Simulation summary

C22H12S2 (space group P21), +4.5% shear strain between [010] and [100] by SCC-DFTB+LJ (tight binding) (remark: doubtful: the cells may differ in a second way, such as a distortion that only some of them made, so their differences needn't come from the stated change) -> electron effective mass 6.37 m_e
Ge6SSe3Te2 (space group P3m1) by PBEsol -> electron effective mass 0.14 m_e
HfTiMo2O10 (space group P-1), +2.4% uniaxial strain along [001] by HSE06 -> electron effective mass 0.97 m_e
NaRhS<sub>2</sub> (space group P-3m1) by revTPSS -> electron effective mass 0.38 m_e
Ga<sub>4</sub>Al<sub>4</sub>TeSe<sub>7</sub> (space group P3m1) by LDA -> electron effective mass 0.56 m_e
Au<sub>2</sub>CO<sub>3</sub> (space group P2<sub>1</sub>/m) by r²SCAN -> electron effective mass 0.85 m_e
Rb2Ag2ZrSe4 (space group C222), at 1 GPa by PBEsol -> electron effective mass 0.32 m_e
In4GaBN6 (space group P3) by r²SCAN -> electron effective mass 0.09 m_e
rubidium lead iodide (space group R-3c) by PBEsol (remark: doubtful: the result may have an error that comes from the set-up or the analysis) -> electron effective mass 0.27 m_e
oxygen (space group C2/m) by r²SCAN (remark: doubtful) -> electron effective mass 1.46 m_e
Mg<sub>2</sub>HgZnS<sub>4</sub> (space group Cm), on the lattice of Cd2HgZnS4 by PBEsol -> electron effective mass 0.15 m_e
As<sub>2</sub>S<sub>2</sub>Se (space group R-3m), +0.75% biaxial strain in the (0001) plane by SOGGA -> electron effective mass 0.17 m_e
C<sub>5</sub>FeO<sub>5</sub> (space group C2/c), at 2 GPa by HSE06+D3 (remark: doubtful: two programs disagree under rVV10) -> electron effective mass 3.29 m_e
NbSeSH (space group R3m) by HSE06+D3 -> electron effective mass 0.63 m_e
C<sub>15</sub>H<sub>7</sub>Cl<sub>2</sub>N<sub>4</sub>O<sub>2</sub> (space group P2<sub>1</sub>/c), at 1 GPa by rVV10 (remark: doubtful: the gap is so narrow that the bands may be inverted) -> electron effective mass 0.74 m_e
strontium metatantalate (space group C2/m), +1% biaxial strain in the (100) plane by PBEsol -> electron effective mass 1.11 m_e
Cs<sub>3</sub>SO<sub>4</sub>H (space group P-43m) by HSE06 -> electron effective mass 0.54 m_e
Al4GaInSe6 (space group Cm), +2.25% shear deformation between [010] and [001] by BLYP+D3 -> electron effective mass 0.32 m_e
orthorhombic AgCNS (space group Pnnm) by PBEsol -> electron effective mass 0.64 m_e
Rb<sub>3</sub>TaS<sub>4</sub> (space group I-43m) by HSE06 -> electron effective mass 0.87 m_e
wurtzite zinc sulfide by LDA -> electron effective mass 0.17 m_e [experimental value: electron mass 0.28 m_e (experimental value quoted from Madelung's 1992 compilation)]
BaPbSnO<sub>4</sub> (space group Cmc2<sub>1</sub>) by r²SCAN (remark: doubtful) -> electron effective mass 0.50 m_e
RbSrSb (space group P6<sub>3</sub>/mmc) by r²SCAN -> electron effective mass 0.40 m_e
Sr2AlBiO6 (space group I4/m) by PBEsol -> electron effective mass 0.38 m_e
C<sub>10</sub>H<sub>6</sub>Te<sub>2</sub> (space group P-1), -2.4% biaxial strain in the (001) plane by rVV10 -> electron effective mass 1.40 m_e
Ba<sub>2</sub>CrNbO<sub>6</sub> (space group Fm-3m), +1.6% uniaxial strain along [111], other dimensions held by r²SCAN+rVV10 (remark: not the ground state) -> electron effective mass 0.62 m_e
wolframite-type MgWO4 (space group P2/c), -1% uniaxial strain along [010] by PBEsol -> electron effective mass 2.39 m_e
Ba2LaTaO6 (space group R-3), -0.5% biaxial strain in the (11-20) plane by PBEsol (remark: doubtful: the cells may differ in a second way, such as a distortion that only some of them made, so their differences needn't come from the stated change) -> electron effective mass 0.75 m_e
C<sub>7</sub>H<sub>8</sub>P<sub>4</sub>Te (space group P2<sub>1</sub>) by EV93 -> electron effective mass 4.14 m_e
RbAlP (space group C2/m) by TASK -> electron effective mass 0.61 m_e
PbMg<sub>7</sub>S<sub>6</sub>Se<sub>2</sub> (space group P3m1) by r²SCAN+rVV10 -> electron effective mass 1.24 m_e
In<sub>3</sub>Ga<sub>5</sub>Se<sub>5</sub>S<sub>3</sub> (space group P3m1), -0.75% biaxial strain in the (0001) plane by rev-vdW-DF2 -> electron effective mass 0.12 m_e